Simulation summary

Formula; Space group; Case; Method; Remark; Result; observed
V₆MnSi; Pm-3; (210)-oriented surface; r2SCAN meta-GGA; on (210), with the saddle 0.85 eV below the gas; H₂O dissociation barrier starting from the gas-phase molecule at the r2SCAN level 0.00 eV; -
MgPd₂In₃; Cmcm; -; r2SCAN meta-GGA; -; E_form -0.51 eV/atom; -
Ag₂BeSiS₄; I-4; -; r²SCAN+rVV10; -; "D_calc 4.19 g/cm³; formation energy ΔE_cp relative to the most competing phases -4 meV per atom; cohesive energy of the solid 4.08 eV/atom"; -
PbW₂O₈; P2/c; -; the study of doping limits (r²SCAN, against HSE06's band edges); -; "upper limit of the Fermi level under n-type doping, measured down from the CBM -0.23 eV; Fermi-level limit for hole doping, measured upward from the top of the valence band 1.72 eV"; -
FeIn₂; P4/mmm; -; r2SCAN meta-GGA; -; average volume per atom 20.8 Å3/atom; -
scandium(I) chloride; R-3m; (0001)-oriented surface; r²SCAN+rVV10; -; WF 4.18 eV; -
NaSr5Ge5N2; Pmmn; -; r2SCAN meta-GGA; -; calculated band gap 0.00 eV; -
Rh₂Sb; Pnma; -; r2SCAN meta-GGA; -; average volume per atom 16.1 Å3/atom; volume 15.89 Å³/atom (diffraction)